orthorhombic Al₂InPAs₂ (space group Imm2, orthorhombic)
functional: DFT (LDA)
remark: doubtful
mean electron mass: 0.32 m_e

trigonal Ga₂NAs (space group P3m1, trigonal)
functional: DFT (LDA)
density of states within about 0.4 eV of the Fermi level: 0.106 states/eV per atom

monoclinic In₂B₃N₃P₂ (space group Cm, monoclinic), at a pressure of 5 GPa
functional: DFT-r2SCAN
computed smallest direct gap: 1.125 eV

half-Heusler TiCoAs (space group F-43m)
functional: PET-OMat-S (machine-learned potential)
lowest optical phonon at the zone centre (negative if imaginary): 243.0 cm⁻¹

rhombohedral ordered Sn₀.₂Si₀.₃Ge₀.₅ (space group R3m, rhombohedral), -4.5% [11̄00] uniaxial strain, lateral dimensions fixed
functional: SevenNet-l3i5 (machine-learned potential)
energy relative to the unstrained cell: 17.36 meV/atom
uniaxial stress, positive in tension: -5.095 GPa

K2PdC2 (space group P-3m1), +2.4% uniaxial strain along [0001]
functional: PET-MAD-S 1.6 (machine-learned potential)
volume: 24.1 Å³/atom

ZrWSi (space group Ima2)
functional: DFT-PBEsol
energy of formation: -0.47 eV/atom

hexagonal ordered Ta₀.₅Nb₀.₅Te₂ (space group P6̄m2, hexagonal), biaxially strained by +2% in the (0001) plane
functional: rev-vdW-DF2
remark: doubtful
energy relative to the unstrained cell: 7.678 meV/atom

orthorhombic ordered Mg₀.₂₅Zn₀.₇₅O (space group Amm2, orthorhombic), ε_[010] = -1%, uniaxial
functional: GLLB-SC
computed smallest direct gap: 3.170 eV
expt.: Mg0.25Zn0.75O (alloy, wurtzite, P63mc): band gap = 3.8 eV (film, 300 K, optical absorption)

rhombohedral ordered In₀.₅Al₀.₅P₀.₅As₀.₅ (space group R3m, rhombohedral)
functional: SevenNet-l3i5 (machine-learned potential)
volume: 24.7 Å³/atom

trigonal ZnCdBeSe₃ (space group P3m1, trigonal)
functional: MACE-MPA-0 (machine-learned potential)
bulk modulus: 56 GPa

cubic V₄CN₃ (space group Pm3̄m, cubic)
functional: DFT-PBE
bulk modulus: 314 GPa